First-principles data

Calculations on TaAlSeCl4 [C2, No. 5] with DFT (r2SCAN) yield a formation energy from the elements of -1.08 eV per atom.
With SCAN+rVV10, we obtain for MgZnCd2S2Se2 [Pm, No. 6] a mean atomic volume of 24.4 Å³/atom.
Calculations on BaSrZn2Sn2 [P-3m1, No. 164] with DFT (r2SCAN) yield a formation energy from the elements of -0.63 eV per atom.
Calculations on NbMoSi4 [P4/mmm, No. 123] with hybrid DFT (HSE06) yield a formation energy from the elements of -0.52 eV per atom.
Calculations on Li6S2Se [I4/mmm, No. 139] with DFT (PBEsol) yield an a-axis lattice constant of 4.064 Å, a c lattice constant of 17.29 Å, a ρ_calc of 2.148 g cm⁻³ and a mean NN distance of 2.478 Å.
With PET-MAD-S 1.6 (machine-learned potential), we obtain for ZrTiSi2 [Amm2, No. 38] a lowest zone-centre optic mode frequency (negative when imaginary) of 172.0 cm⁻¹.
With DFT (PBEsol), we obtain for LaPdIrGe2 [I-4m2, No. 119] an electron-phonon resistivity at 300 K of 67.9 micro-ohm cm.
With HSE06+D3(BJ), we obtain for ZrMoS4 [Pmmn, No. 59] an arithmetic mean of the Voigt and Reuss shear moduli of 30.26 GPa, a VRH Young's modulus of 77.57 GPa and a polycrystalline Poisson's ratio ν (Hill average) of 0.282.
With DFT (LDA), we obtain for scandium(III) sulfide [R-3c, No. 167] a mean atomic volume of 19.9 Å³/atom.
With hybrid DFT (HSE06), we obtain for Sc3GaAlN5 [I4mm, No. 107] a lowest zone-centre optic mode frequency (negative when imaginary) of 74.71 cm⁻¹.
With DFT (PBEsol), we obtain for Ru6Zn4SiGe [C2/m, No. 12] a formation energy from the elements of -0.13 eV per atom.
With DFT (PBEsol), we obtain for zinc selenide [P4_2/mnm, No. 136] a mean atomic volume of 23.5 Å³/atom. Experiment gives ZnSe (F-43m) a volume of 22.55 Å³/atom (diffraction).